First-principles data

Ge2S3Se, 2D slab by PBEsol (remark: doubtful: the gap is so narrow that the bands may be inverted) → direction-averaged hole mass m_h (harmonic mean) 0.339 m0
CrTiHfN3 (space group P3m1) by r2SCAN → net magnetization 0.35 μB/atom
SbO2 (space group Fm-3m), at 16 GPa by PBE → calculated energy band gap 0.00 eV; vs measured: SbO2 (Pna21) at ambient pressure: band gap 3.26 eV (powder, UV-vis absorption at room temperature)
trigonal CdZnO2 (space group P3m1) by PBE → V/N 14.6 Å³ per atom
CoSbO4 (space group I-4m2), -0.8% biaxial strain in the (100) plane by PBEsol (remark: doubtful) → maximum local spin moment 0.912 Bohr magnetons
rhombohedral LiScS2 (space group R-3m) by PBE → enthalpy of formation -1.83 eV atom⁻¹
fluorite-type Al2Cu (space group Fm-3m) by r2SCAN → mean density of states in a window of roughly ±0.2 eV centred on E_F 0.270 states/eV per atom, Fermi velocity averaged over the Fermi surface 11.88 10⁵ m/s
orthorhombic SnGeSi (space group Imm2), (100) biaxial strain, ε = +0.8% by CHGNet 0.3.0 (machine-learned potential) (remark: doubtful: it relaxed to a cell whose proportions differ from the given one's by over 8%) → V/N 26.4 Å³ per atom
MgZnHgTe3 (space group Imm2) by r2SCAN → V/N 32.5 Å³ per atom
monoclinic Fe2GaAs (space group P21), (001) biaxial strain, ε = +2% by MACE-MPA-0 (machine-learned potential) → ΔE vs. the undeformed cell 5.659 meV/atom, mean in-plane stress σ_∥ (positive = tensile) 3.404 GPa
Na2TaNbO6 (space group R3) by PBEsol (remark: doubtful: it includes the strain energy of another functional's geometry) → enthalpy of formation -2.72 eV atom⁻¹
CrB2 (space group P63/mmc) by r²SCAN+rVV10 → mean density of states in a window of roughly ±0.4 eV centred on E_F 0.355 states/eV per atom, Voigt–Reuss–Hill shear modulus 258.4 GPa, Hill Young's modulus E_H 602.5 GPa, c11 630.8 GPa, c12 127.8 GPa, c13 117.5 GPa; vs measured: CrB2 (P6/mmm): shear modulus 175 GPa (single crystal, 300 K, rectangular parallelepiped resonance), Young's modulus 540 GPa
tetragonal Fe5Co2PdNi2 (space group P4/mmm), at a pressure of 2 GPa by PBE → calculated energy band gap 0.00 eV
delta′-NbN (space group P63/mmc), [0001] axis strained uniaxially by +1% by PBE (remark: without LO-TO splitting) → highest-frequency Γ mode without LO–TO splitting 626 cm⁻¹
trigonal ZrSnO4 (space group P-3m1), (0001) in-plane biaxial strain of +1.5%, no out-of-plane cell relaxation by LDA → ΔE vs. the undeformed cell 7.786 meV/atom, mean in-plane stress σ_∥ (positive = tensile) 6.204 GPa
orthorhombic PbCdSSe (space group Pmm2) by PBE → calculated energy band gap 0.94 eV
Ti2IrPtSi4 (space group Pm), +3% biaxial strain in the (100) plane by PBE → mean density of states in a window of roughly ±0.2 eV centred on E_F 0.513 states/eV per atom
hexagonal MoWS4 (space group P-6m2), (0001) biaxial strain, ε = +2% by PBE+D3(BJ) → V/N 17.9 Å³ per atom
rutile FeF2 (space group P42/mnm), (001) biaxial strain, ε = +1% by PBE (remark: doubtful: it relaxed to a cell whose proportions differ from the given one's by over 8%) → maximum local spin moment 3.512 Bohr magnetons, ΔE vs. the undeformed cell 1.179 meV/atom, mean in-plane stress σ_∥ (positive = tensile) 1.161 GPa; vs measured: unstrained FeF2 (P42/mnm): ordered moment 4 μB (for Fe, 23 K)
orthorhombic YSc2N3 (space group Immm), at a pressure of 4 GPa by PBE (remark: without LO-TO splitting) → highest-frequency Γ mode without LO–TO splitting 548 cm⁻¹
triclinic Bi3As5O12 (space group P1) by r²SCAN+D3(BJ) (remark: doubtful: it includes the strain energy of another functional's geometry) → enthalpy of formation -1.31 eV atom⁻¹
GeSi3 (space group Cmcm), +1.5% uniaxial strain along [001] by Tersoff (force field) → V/N 20.8 Å³ per atom
monoclinic Cu2PdSn (space group P21/m), (001) biaxial strain, ε = +1% by TPSS → mean density of states in a window of roughly ±0.2 eV centred on E_F 0.352 states/eV per atom
MgCd2ZnO4 (space group P3m1), -4.5% biaxial strain in the (0001) plane, other dimensions held by HSEsol → calculated E_g (direct) 1.213 eV